BaSrSbCl in No. 123 was studied in PBEsol (remark: without LO-TO splitting), where its ω_max(Γ) equals 133 cm-1.
B2 ScRu in No. 221 (-1.5% uniaxial strain along [110]) was studied in PBE (remark: without LO-TO splitting), where its ω_max(Γ) equals 214 cm-1.
ordered Ge0.75Si0.25 in No. 156 (-1.5% uniaxial strain along [0001], other dimensions held) was studied in Tersoff (force field) (remark: without LO-TO splitting), where its ω_max(Γ) equals 440 cm-1.
Within MACE-MPA-0 (machine-learned potential), Ba2ZrPbO6 in No. 123 (remark: without LO-TO splitting) is found to have an ω_max(Γ) of 634 cm-1.
PbFCl-type SrFBr was studied in PBEsol (remark: without LO-TO splitting), where its ω_max(Γ) equals 288 cm-1.
Within PET-OMat-S (machine-learned potential), CrTaN2 in No. 166 (remark: without LO-TO splitting) is found to have an ω_max(Γ) of 530 cm-1.
La2Ge in No. 194 was studied in PET-OMat-S (machine-learned potential) (remark: without LO-TO splitting), where its ω_max(Γ) equals 149 cm-1.
Within PET-OMAD-S (machine-learned potential), InAlAsSb in No. 160 (remark: without LO-TO splitting) is found to have an ω_max(Γ) of 339 cm-1.
ordered Mg0.8Zn0.2O in No. 71 was studied in PBE (remark: doubtful; without LO-TO splitting), where its ω_max(Γ) equals 602 cm-1.
Within PBEsol, alpha-tantalum hemicarbide (remark: without LO-TO splitting) is found to have an ω_max(Γ) of 667 cm-1.
Within PBEsol, InAlO3 in No. 221 (on the lattice of LaAlO3) (remark: without LO-TO splitting) is found to have an ω_max(Γ) of 689 cm-1.
Within AM05, CuPt-ordered GaP0.5As0.5 (remark: without LO-TO splitting) is found to have an ω_max(Γ) of 352 cm-1.
Within PBE, WC-type NbN in P-6m2 (at 4 GPa) (remark: without LO-TO splitting) is found to have an ω_max(Γ) of 531 cm-1.
Sn2HfTiO6 in Amm2 was studied in SevenNet-l3i5 (machine-learned potential) (remark: without LO-TO splitting), where its ω_max(Γ) equals 660 cm-1.
Within PET-OMat-S (machine-learned potential), Eu2CrMnAs4 in No. 44 (remark: without LO-TO splitting) is found to have an ω_max(Γ) of 271 cm-1.
Within LDA, Zr2N2S in P63/mmc (-3% uniaxial strain along [1-100]) (remark: without LO-TO splitting) is found to have an ω_max(Γ) of 638 cm-1.
Within PET-MAD-S 1.6+D3(BJ) (machine-learned potential), Ba2HfPbO6 in No. 123 (+1% biaxial strain in the (001) plane) (remark: without LO-TO splitting) is found to have an ω_max(Γ) of 719 cm-1.
CaPbTi2O6 in No. 25 was studied in SevenNet-0 (machine-learned potential) (remark: without LO-TO splitting), where its ω_max(Γ) equals 768 cm-1.
Within MACE-MPA-0 (machine-learned potential), ordered Cd0.75Zn0.25Se in No. 8 (remark: without LO-TO splitting) is found to have an ω_max(Γ) of 189 cm-1.
Within SevenNet-l3i5 (machine-learned potential), MgCuP in No. 62 (-1% biaxial strain in the (100) plane) (remark: without LO-TO splitting) is found to have an ω_max(Γ) of 305 cm-1.
AlB2-type yttrium diboride (+1% biaxial strain in the (0001) plane) was studied in r2SCAN (remark: without LO-TO splitting), where its ω_max(Γ) equals 602 cm-1.
BaCaSi4 in P2/m was studied in PET-OMAD-S (machine-learned potential) (remark: without LO-TO splitting), where its ω_max(Γ) equals 433 cm-1.
ordered Si0.5Ge0.5 in No. 187 (-1.6% uniaxial strain along [11-20]) was studied in PBE (remark: without LO-TO splitting), where its ω_max(Γ) equals 476 cm-1. Experiment gives Si0.5Ge0.5 (diamond-type random alloy, Fd-3m) a highest zone-centre phonon of 490 cm⁻¹ (film, 300 K, Raman scattering).
PbSnZr2O6 in No. 123 was studied in PBEsol (remark: without LO-TO splitting), where its ω_max(Γ) equals 758 cm-1.
sphalerite-type cadmium telluride (-4.5% uniaxial strain along [111], other dimensions held) was studied in Stillinger-Weber (force field) (remark: without LO-TO splitting), where its ω_max(Γ) equals 176 cm-1. Measurements on unstrained CdTe (F-43m) find a highest zone-centre phonon of 141 cm⁻¹ (Raman scattering).
Within PET-OMat-S (machine-learned potential), Ni4ZnPb in No. 187 (remark: without LO-TO splitting) is found to have an ω_max(Γ) of 255 cm-1.
CsCl-type cobalt aluminide was studied in PET-OMat-S (machine-learned potential) (remark: without LO-TO splitting), where its ω_max(Γ) equals 326 cm-1.
MoNi in No. 123 was studied in PET-OMat-S (machine-learned potential) (remark: without LO-TO splitting), where its ω_max(Γ) equals 232 cm-1.
Within SevenNet-0 (machine-learned potential), NbRuCoAl in No. 99 (+2% uniaxial strain along [001]) (remark: doubtful: it relaxed to a cell whose proportions differ from the given one's by over 8%; without LO-TO splitting) is found to have an ω_max(Γ) of 309 cm-1.
Within MACE-MPA-0 (machine-learned potential), Al2NbSbO8 in No. 8 (remark: without LO-TO splitting) is found to have an ω_max(Γ) of 910 cm-1.
tetragonal NbRu was studied in PBEsol (remark: without LO-TO splitting), where its ω_max(Γ) equals 154 cm-1.
Pt2Pd in No. 164 was studied in EAM (force field) (remark: without LO-TO splitting), where its ω_max(Γ) equals 177 cm-1.